Computed values

ordered PbHf$_{0.5}$Ti$_{0.5}$O$_3$ (I4/m, No. 87)
functional: MACE-MPA-0 (machine-learned potential)
volume: 13.4 Å³/atom

zinc-blende GaN (F-43m)
functional: r2SCAN+rVV10
Poisson's ratio (Hill average): 0.284
Vickers hardness (empirical estimate): 14.81 GPa
longitudinal speed of sound in a polycrystal: 7.295 km/s
transverse speed of sound in a polycrystal: 4.004 km/s
elastic Debye temperature: 591.1 K
experiment: Knoop hardness 1830 kgf/mm² (zincblende); GaN (P63mc): Poisson's ratio 0.255 (isotropic average of measured elastic constants), longitudinal speed of sound 7.8 km/s (from the single-crystal elastic constants), transverse speed of sound 4.444 km/s (single crystal, average of measured single-crystal elastic constants); GaN (wurtzite, P63mc): Debye temperature 600 K

WSnS$_4$ (P-6m2, No. 187)
functional: LAK
theoretical smallest direct gap: 1.358 eV

L12 Pd$_3$Sn (Pm-3m, No. 221)
functional: PET-OMat-S (machine-learned potential)
shear modulus (Hill average): 56.24 GPa
Young's modulus (Hill average): 149.5 GPa
elastic constant C11: 200.1 GPa
elastic constant C12: 118.6 GPa
elastic constant C44: 69.79 GPa
Poisson's ratio (Hill average): 0.329

WO$_3$ (Cmcm, No. 63), uniaxial ε_[100] = -3%, ε$_⊥$ = 0
functional: DFT-PBE
remark: without LO-TO splitting
highest zone-center phonon: 987 cm-1

ZrWC2 (P-6m2), +2.4% biaxial strain in the (0001) plane
functional: rev-vdW-DF2
volume: 12.2 Å³/atom

MnP-type NiSi, -1% biaxial strain parallel to (010)
functional: DFT (LDA)
remark: doubtful: the k-mesh, or the interpolation on it, may be too coarse
density of states within about 0.2 eV of the Fermi level: 0.240 states/eV per atom

GaAlO3 (R-3)
functional: DFT (LDA)
remark: doubtful: it includes the strain energy of another functional's geometry
energy relative to the R32 order: -8.917 meV/atom

NaLaSn$_2$O$_6$ (P4/mmm, No. 123), pressurized to 9 GPa
functional: DFT-PBE
remark: doubtful
volume: 12.8 Å³/atom

rock salt GeSe (Fm-3m, No. 225)
functional: DFT-r2SCAN
volume: 22.1 Å³/atom
experiment: GeSe (Pnma): volume 22.57 Å³/atom (diffraction)

LuAsSe2Te2 (P-6m2), on the lattice of ScAsSe2Te2
functional: DFT-r2SCAN
remark: doubtful
density of states within about 0.2 eV of the Fermi level: 0.685 states/eV per atom

FePt2Ni (P4/mmm), +1.5% shear strain between [100] and [001]
functional: DFT-PBE
density of states within about 0.2 eV of the Fermi level: 0.811 states/eV per atom
mean Fermi velocity: 3.593 10⁵ m/s
spin polarisation near the Fermi level: -54.46 %
largest spin moment on one atom: 3.144 μB
energy relative to the unstrained cell: 1.019 meV/atom
shear stress: 1.629 GPa

ordered AlP$_{0.4}$As$_{0.4}$Sb$_{0.2}$ (R3m, No. 160)
functional: SevenNet-0 (machine-learned potential)
lowest optical phonon at the zone centre (negative if imaginary): 47.21 cm⁻¹

Sr2RhMnO6 (P-3m1)
functional: PBE+U
lattice constant a: 5.573 Å
lattice constant c: 13.89 Å

LiInOTe (Pmm2, No. 25), +1.6% biaxial strain parallel to (001)
functional: DFT-PBE
theoretical band gap: 0.00 eV

ordered W$_{0.5}$Mo$_{0.5}$SSe (Pm, No. 6)
functional: DFT (LDA)
hole mass (harmonic mean over directions): 0.767 m_e

ordered Ta$_{0.5}$Nb$_{0.5}$ZrO$_4$ (P-4m2, No. 115)
functional: DFT-PBE
remark: doubtful
density of states within about 0.4 eV of the Fermi level: 0.526 states/eV per atom

rutile GeO$_2$
functional: DFT-PBEsol
volume: 9.7 Å³/atom
experiment: volume 9.26 Å³/atom (diffraction)

pyrochlore Bi2Sn2O7 (Fd-3m)
functional: DFT-PBE
electron effective mass: 0.39 m_e

Si$_5$C$_3$Ge$_2$ (I-4m2, No. 119), +0.8% biaxial strain parallel to (001)
functional: PBE+SOC
density of states within about 0.2 eV of the Fermi level: 0.196 states/eV per atom

ordered In$_{0.6}$Ga$_{0.4}$N (Cm, No. 8)
functional: GFN1-xTB (tight binding)
bulk modulus: 85 GPa

ordered In$_{0.4}$Al$_{0.6}$N (R3m, No. 160), +1% biaxial strain parallel to (0001)
functional: DFT (LDA)
hole mass (harmonic mean over directions): 0.536 m_e

ordered Sn$_3$PbS$_{0.5}$Se$_{2.5}$Te (Pm, No. 6)
functional: DFT-PBEsol
volume: 27.2 Å³/atom

TiSnS$_4$, ultrathin sheet, biaxial in-plane strain ε = +1%
functional: DFT-PBE
ionization potential: 6.47 eV